First-principles data

compound  symmetry  case  experimental value  functional  remark  work function [eV]
(110)-oriented L10 NiZn surface  -  9.6 Å film  -  PBE  -  4.45
GeSe  -  Tl substituting for Ge in a sheet, 25% Tl  -  PBE  doubtful  4.32
(010)-oriented β-gold monoselenide surface  -  3.8 Å film  -  PBEsol  doubtful  4.45
(10-10)-oriented trigonal HfTa₂C₃ surface  P-3m1  11.0 Å film  -  PBEsol  -  4.48
(001)-oriented orthorhombic Ba₂CuO₃ surface  Immm  12.9 Å film  -  r²SCAN  -  1.43
Pd2GaSb  Pmn21  (100) surface, 7.4 Å film  -  r²SCAN  -  4.64
CuFeCl4  C2/m  sheet, 2 layers  -  LDA  -  6.21
(11-20)-oriented hexagonal Nb₃VC₂N₂ surface  P-6m2  9.1 Å film  -  PBE  -  3.47
rhombohedral ScSbSe₂Te  R3m  two-dimensional crystal, 2 layers  -  r²SCAN  doubtful  5.88
HfZr  -  film, in (11-20) orientation,, about 10 Å thick, with Li for the outermost Hf  -  r2SCAN+SOC  -  3.16
(110)-oriented tetragonal CrAu₄ surface  I4/m  9.2 Å film  -  PBE  -  5.01
(11-20)-oriented trigonal CdZnNF surface  P3m1  8.5 Å film  -  PBEsol  -  4.67
NiSi  Pmmn  (010) surface, 13.1 Å film  NiSi (Pnma): work function 4.84 eV (approximate value)  LDA  -  4.96
graphite (C)  P63/mmc  sheet, 2 layers  C (graphene, P63/mmc): work function 4.6 eV (monolayer)  HSE06  -  4.31
(001)-oriented FeB-type titanium monosilicide surface  Pnma  7.4 Å film  -  PBEsol  -  4.24
(001)-oriented tetragonal TiPt₈ surface  I4/mmm  7.9 Å film  -  r²SCAN  -  5.28